Computed values

HfSiS (space group P4/nmm, tetragonal)
functional: AM05
cell volume per atom: 16.1 Å3/atom
experiment: volume 16.52 Å³/atom (diffraction)

Fe$_{12}$Gd$_2$Si$_7$ (space group P$\bar{6}$, hexagonal)
functional: PBE+U
cell volume per atom: 13.0 Å3/atom

PbSrTi2O6 (space group P4mm), on the lattice of BaSrTi2O6
functional: GGA-PBEsol
calculated minimum direct band gap: 2.386 eV

Ba2FeWO6 (space group Fm-3m)
functional: PET-OMat-S (machine-learned potential)
cell volume per atom: 14.2 Å3/atom
experiment: volume 13.46 Å³/atom (diffraction)

VAsCl (space group Amm2, orthorhombic)
functional: rVV10
total magnetic moment per atom: 0.00 Bohr magnetons per atom

Co$_3$La$_2$ (space group Cmce, orthorhombic)
functional: PET-OMat-S (machine-learned potential)
cell volume per atom: 19.1 Å3/atom
experiment: volume 19.59 Å³/atom (diffraction)

CuAu-ordered AlGaN2 (space group P-4m2), +1% biaxial strain in the (001) plane
functional: PET-MAD-S 1.6+D3(BJ) (machine-learned potential)
remark: without LO-TO splitting
highest Γ-point phonon frequency: 691 cm-1

ordered TiSi$_{0.5}$Ge$_{0.5}$ (space group C2/m, monoclinic), +1.8% shear strain between [001] and [010]
functional: r²SCAN
density of electronic states g(E) within roughly 0.2 eV on either side of the Fermi level: 0.534 states/eV per atom
⟨v$_F$⟩: 3.794 10⁵ m/s
elastic strain energy: 0.842 meV per atom
τ$_{shear}$: 0.984 GPa

Ga$_3$SbN$_4$ (space group Cm, monoclinic)
functional: RPBE+D3
calculated band gap E$_g$: 0.41 eV

Pt$_2$SnSe$_6$ (space group P$\bar{3}$m1, trigonal)
functional: rev-vdW-DF2
formation energy per atom: -0.36 eV atom⁻¹

NiCoSi$_4$ (space group R$\bar{3}$m, rhombohedral), +1.5% uniaxial strain along [0001]
functional: PW91
cell volume per atom: 13.3 Å3/atom

Al$_5$Ni (space group C2/m, monoclinic), +4.5% biaxial strain in the (001) plane
functional: r²SCAN
remark: doubtful
elastic strain energy: 29.61 meV per atom

Y2Fe5Ni5 (space group Amm2), +3% biaxial strain in the (001) plane
functional: GGA-PBE
total magnetic moment per atom: 1.17 Bohr magnetons per atom

Mn$_2$BaAs$_2$ (space group I4/mmm, tetragonal)
functional: SCAN
remark: not the ground state
total magnetic moment per atom: 0.93 Bohr magnetons per atom

ordered PbS$_{0.5}$Te$_{0.5}$ (space group P4/nmm, tetragonal)
functional: r²SCAN
cell volume per atom: 31.0 Å3/atom

VTi$_2$HfO$_8$ (space group Cm, monoclinic), +3% biaxial strain in the (001) plane
functional: GGA-PBE
total magnetic moment per atom: 0.08 Bohr magnetons per atom

ordered In$_{0.5}$Ga$_{0.5}$P$_{0.75}$As$_{0.25}$ (space group Pmm2, orthorhombic), +2% uniaxial strain along [100], other dimensions held
functional: GGA-PBEsol
calculated band gap E$_g$: 0.49 eV

10H-ZnS (space group P6$_3$mc, hexagonal), +2% biaxial strain in the (10-10) plane
functional: GGA-PBE
unit-cell edge length c: 32.08 angstrom
density ρ: 3.914 g/cm3
avg. NN distance r$_{NN}$: 2.364 angstrom
d$_{min}$(S–first shell): 2.364 angstrom
maximum distance from S to its first-shell neighbors: 2.392 angstrom
strain perpendicular to the (10$\bar{1}$0) plane: -1.490 %
experiment: unstrained ZnS (phase not stated): density 4.08 g/cm³ (CVD); unstrained ZnS (wurtzite 10H, P63mc): a = 3.824, c = 31.2 Å

ordered MnS$_{0.5}$Te$_{0.5}$ (space group Pm, monoclinic), +0.75% uniaxial strain along [100]
functional: GGA-PBEsol
remark: doubtful: the gap is so narrow that the bands may be inverted
average electron effective mass: 2.66 m0

ZnIn5 (space group R32)
functional: GGA-PBEsol
cell volume per atom: 24.1 Å3/atom

bixbyite Y$_2$O$_3$
functional: HSE06@PBE
calculated band gap E$_g$: 5.65 eV
experiment: band gap 5.5 eV

TiMoS2Se2 (space group P3m1)
functional: optB88-vdW
density of electronic states g(E) within roughly 0.2 eV on either side of the Fermi level: 0.326 states/eV per atom

D022 Ni$_3$V (space group I4/mmm, tetragonal), at 4.5 GPa
functional: LDA
density of electronic states g(E) within roughly 0.2 eV on either side of the Fermi level: 0.632 states/eV per atom
⟨v$_F$⟩: 2.852 10⁵ m/s

GeP, sheet, -2.4% biaxial strain in its plane
functional: GGA-PBEsol
ionization potential: 5.47 eV